Computed values

Task: estimate the PBEsol result for Fe3CoPtNi (P3m1) (-0.75% biaxial strain in the (0001) plane).
Answer: density of states within about 0.2 eV of the Fermi level 1.000 states/eV per atom, spin polarisation near the Fermi level -10.31 % and largest spin moment on one atom 2.538 μB

Q: What does PBE give for L12 Ni₃Ge (Pm-3m, No. 221)?
A: The volume is 11 Å³/atom.

Q: What does PET-OMat-S (machine-learned potential) give for zinc germanium dinitride (R-3m, No. 166)?
A: The elastic constant C44 is 23.36 GPa, the Poisson's ratio (Hill average) is 0.341, the longitudinal speed of sound in a polycrystal is 6.378 km/s, the transverse speed of sound in a polycrystal is 3.132 km/s and the elastic Debye temperature is 488.4 K.

Task: estimate the PBEsol result for ThIr₂Si₂ (P4/nmm, No. 129) (under biaxial strain of -1.5% in the (001) plane).
Answer: lowest optical phonon at the zone centre (negative if imaginary) 81.58 cm⁻¹

Task: estimate the PBEsol result for ZrMo₃N₄ (P-3m1, No. 164).
Answer: density of states within about 0.4 eV of the Fermi level 0.392 states/eV per atom

Q: What does optB88-vdW give for HfNbSi₂C₄ (P3m1, No. 156) (-1.5% uniaxial deformation along [0001])?
A: The volume is 13 Å³/atom.

Task: estimate the MS2 result for a two-dimensional crystal of Sn₂SeTe (remark: doubtful).
Answer: mean electron mass 0.11 m_e

Q: What does PBE give for B2 NiMn (Pm-3m, No. 221) (under biaxial strain of +2% in the (001) plane)?
A: The lowest optical phonon at the zone centre (negative if imaginary) is 228.7 cm⁻¹.

Q: What does MACE-MPA-0+D3(BJ) (machine-learned potential) give for akimotoite (magnesium metasilicate) (R-3, No. 148)?
A: The energy relative to the C2/m structure is -141.5 meV/atom.

Task: estimate the PBEsol result for a two-dimensional crystal of In₃Al₂GaSe₆ (in-plane strain: +0.75%, biaxial).
Answer: energy relative to the unstrained cell 0.815 meV/atom and mean in-plane stress, positive in tension 0.582 N/m

Q: What does GW (G₀W₀@PBE) give for Cu₂Al₂S₃Se (C2, No. 5)?
A: The calculated smallest direct gap is 2.280 eV.

Q: What does PBE give for Tl₃AsS₃ (R3m, No. 160) (at 1 GPa)?
A: The hole mass (harmonic mean over directions) is 0.446 m_e.

Task: estimate the r2SCAN result for tetragonal Ru₂Ge₃ (under biaxial strain of +0.75% in the (001) plane).
Answer: strain normal to the (001) plane -0.636 %

Task: estimate the PBE result for lithium gallium disulfide (R3m, No. 160).
Answer: calculated band gap 0.7 eV
When LiGaS2 (orthorhombic Pna21) is measured, the band gap is 4.15 eV (single crystal, optical absorption).

Task: estimate the PBEsol result for TiHf₂Si₆ (C222, No. 21).
Answer: density 6.963 g/cm³, mean distance to the nearest neighbour 2.606 Å, lattice constant a 4.823 Å, lattice constant b 8.433 Å, lattice constant c 6.725 Å and mean distance from the Hf site to its 10 nearest neighbours 2.751 Å

Task: estimate the PET-OMat-S (machine-learned potential) result for SnSi₂CGe₂ (Imm2, No. 44).
Answer: volume 20 Å³/atom

Task: estimate the PBEsol result for Sn₂SiGeSe₈ (P-1, No. 2) (at 1 GPa).
Answer: density of states within about 0.4 eV of the Fermi level 0.259 states/eV per atom

Q: What does HSE06@PBE give for Ga₈P₇As (F-43m, No. 216) (under biaxial strain of +0.75% in the (111) plane)?
A: The calculated band gap is 2.0 eV.

Task: estimate the PBEsol result for zirconium sulfocarbide MAX phase.
Answer: volume 15 Å³/atom
Measurements on it find a volume of 15.12 Å³/atom (diffraction).

Q: What does revPBE give for BaPbZr2O6 (P4/mmm) (-4.5% uniaxial strain along [110])?
A: The mean electron mass is 0.49 m_e.

Q: What does PBE give for a two-dimensional crystal of GeGaSbTe₄ (remark: doubtful)?
A: The ionization energy is 5.0 eV.

Q: What does PBEsol give for hcp strontium (P6₃/mmc, No. 194)?
A: The lattice constant a is 4.179 Å, the lattice constant c is 6.916 Å, the density is 2.781 g/cm³ and the mean distance to the nearest neighbour is 4.179 Å.
Measurements on it find a = 4.32, c = 7.06 Å (β (hcp), high-temperature phase) and a density of 2.55 g/cm³ (hcp, 521 K, X-ray).

Task: estimate the PBEsol result for GeTi₃O₈ (C2/m, No. 12).
Answer: hole mass (harmonic mean over directions) 2.038 m_e, shear modulus (Hill average) 115.9 GPa, Young's modulus (Hill average) 297.3 GPa, Poisson's ratio (Hill average) 0.283 and longitudinal speed of sound in a polycrystal 9.019 km/s

Q: What does PBE0@PBE give for HfPtSi (F-43m) (+2% biaxial strain in the (110) plane)?
A: The calculated band gap is 1.8 eV.

Q: What does LDA give for cubic ZrO2 (Fm-3m)?
A: The mean electron mass is 0.73 m_e.

Task: estimate the PBEsol result for WMoO6 (P21/m) (-1% biaxial strain in the (001) plane) (remark: doubtful: the gap is so narrow that the bands may be crossed or inverted).
Answer: calculated smallest direct gap 0.143 eV

Q: What does WC give for FePt₂Au (P4/mmm, No. 123) (remark: not the ground state)?
A: The density of states within about 0.2 eV of the Fermi level is 0.952 states/eV per atom, the mean Fermi velocity is 3.090 10⁵ m/s, the spin polarisation near the Fermi level is -64.09 % and the largest spin moment on one atom is 3.222 μB.

Q: What does PET-OMAD-S (machine-learned potential) give for RuIr₃Ni₂Si₃ (P3m1, No. 156) (-1% uniaxial deformation along [0001])?
A: The energy relative to the unstrained cell is 0.627 meV/atom and the uniaxial stress, positive in tension is -1.391 GPa.

Q: What does r2SCAN give for Ga₂Pb (Fd-3m, No. 227) (remark: doubtful: it includes the strain energy of another functional's geometry)?
A: The energy of formation is 0.1 eV/atom.

Q: What does PET-MAD-S 1.6 (machine-learned potential) give for Hg₆S₅Se (P3m1, No. 156)?
A: The volume is 27 Å³/atom.

Q: What does r2SCAN give for Li₂In (Cmcm, No. 63)?
A: The volume is 19 Å³/atom.

Q: What does Stillinger-Weber (force field) give for CdZnTe2 (P3m1)?
A: The volume is 31 Å³/atom.